BiSbSeTe2 (space group R3m), 2D sheet, 3 monolayers | PBE+D3(BJ) (remark: doubtful) | electron affinity χ 4.44 eV
(1 0 0)-oriented tetragonal zirconium oxide surface, 9.0 Å thick film | revPBE | electron affinity χ 2.06 eV; vs expt.: ZrO2 (phase not stated): electron affinity 2.4 eV
(10-10)-oriented 2H-zinc monoselenide surface, 13.8 Å thick film | DFT (PBEsol) | electron affinity χ 4.06 eV; vs expt.: ZnSe (F-43m): electron affinity 4.06 eV
Mo3S4Se2 (space group Cm), 2D sheet, 1-layer | HSE06@PBE | electron affinity χ 3.54 eV
(11-20)-oriented SnSi2 surface (space group P3m1), H-terminated 8.3 Å slab | PW91 | electron affinity χ 3.51 eV
rock-salt NaCl (space group Fm-3m), (110) surface, 4.0 Å film | PBE+D3(BJ) | electron affinity χ 2.05 eV; vs expt.: NaCl (Fm-3m): electron affinity 0.5 eV (single crystal, from Ag vacuum threshold minus Ag contact barrier, internal photoemission threshold)
ZrSnS4 (space group P2/m), 2D sheet, 1-layer | revPBE | electron affinity χ 6.20 eV
SnCrTe3, sheet | SCAN | electron affinity χ 4.62 eV
(11-20)-oriented WMoN2 surface (space group P3m1), 5.8 Å thick film | r2SCAN+rVV10 | electron affinity χ 4.09 eV
(1 1 0)-oriented zinc-blende cadmium(II) selenide surface, 6.5 Å thick film | PBE+D4 | electron affinity χ 4.14 eV; vs expt.: CdSe (wurtzite, P63mc): electron affinity 4.95 eV (300 K)
MoSSe (space group Pm), 2D sheet, 1-layer | HSE06@PBE (remark: doubtful) | electron affinity χ 3.88 eV
(0001)-oriented rh-indium sesquioxide surface, 12.1 Å thick film | revPBE+D3(BJ) | electron affinity χ 4.87 eV; vs expt.: In2O3 (Ia-3): electron affinity 4.3 eV
α-cristobalite SiO2 (space group P41212), (001) surface, 10.6 Å film | DFT (PBEsol) | electron affinity χ 4.35 eV; vs expt.: SiO2 (phase not stated): electron affinity 0.9 eV
(11-20)-oriented CdPbSSe surface (space group R3m), 4.1 Å thick film | vdW-DF-C09 | electron affinity χ 3.29 eV
Bi2Te3 (dibismuth tritelluride) (space group R-3m), 2D sheet, 2 monolayers | optB86b-vdW | electron affinity χ 4.58 eV; vs expt.: Bi2Te3 (R-3m): electron affinity 5.2 eV
MgNb2O6 (space group P-421m), (100) surface, 9.5 Å film | DFT (PBEsol) | electron affinity χ 4.55 eV
(11-20)-oriented Rb2PdC2 surface (space group P-3m1), 8.0 Å thick film | DFT (r2SCAN) | electron affinity χ 1.59 eV
Ge3H, sheet, with Cl for the outermost H | DFT (PBEsol) | electron affinity χ 5.56 eV
BiSeI (bismuth selenide iodide) (space group Pnma), (0 1 0) face, 4.2 Å thick film | hybrid DFT (HSE06) | electron affinity χ 3.95 eV; vs expt.: BiSeI (Pnma): electron affinity 4.1 eV (film, UPS ionisation energy minus the measured optical gap)
(1 0 0)-oriented GaAlAs2 surface (space group Pmn21), 8.0 Å thick film | DFT (PBEsol) | electron affinity χ 4.21 eV
(0 1 0)-oriented Y2GaAlN4 surface (space group Cm), 5.2 Å thick film | DFT (PBEsol) | electron affinity χ 2.55 eV
(11-20)-oriented MgZnSe2 surface (space group P3m1), 8.2 Å thick film | DFT (PBEsol) | electron affinity χ 3.66 eV
(1 0 0)-oriented α-PbO2-type tin(IV) oxide surface, 9.6 Å thick film | PBE+rVV10L | electron affinity χ 6.94 eV; vs expt.: SnO2 (P42/mnm): electron affinity 4.8 eV
GeO2 (germanium oxide) (space group C2221), (1 1 0) face, 4.4 Å thick film | PBE+D3(BJ) | electron affinity χ 4.78 eV
(1 1 0)-oriented rock-salt sodium bromide surface, 4.3 Å thick film | PBE+D4 | electron affinity χ 2.31 eV; vs expt.: NaBr (Fm-3m): electron affinity 0.4 eV (experimental parameter quoted from the review by Poole et al.)
greenockite (cadmium(II) sulfide), (10-10) face, 10.9 Å thick film | DFT (r2SCAN) | electron affinity χ 4.38 eV; vs expt.: CdS (P63mc): electron affinity 4.5 eV
Mg4IBr7, 2D sheet | DFT (PBEsol) | electron affinity χ 2.24 eV
SnGeSe2 (space group Pmc21), 2D sheet, 1-layer | HSE06@PBE (remark: doubtful) | electron affinity χ 3.07 eV
HfO2 (hafnium dioxide) (space group P-3m1), 2D sheet, 3 monolayers | PBE+D3(BJ) | electron affinity χ 3.16 eV; vs expt.: HfO2 (phase not stated): electron affinity 2.5 eV
(11-20)-oriented InScSe3 surface (space group P63/mmc), 8.6 Å thick film | DFT (PBEsol) | electron affinity χ 4.19 eV
Ge (germanium) (space group P43212), (0 0 1) face, H-terminated 7.2 Å slab | DFT (PBEsol) | electron affinity χ 3.76 eV
(1 1 0)-oriented HP3-silicon(IV) sulfide surface, 11.4 Å thick film | PBE+D3 | electron affinity χ 4.34 eV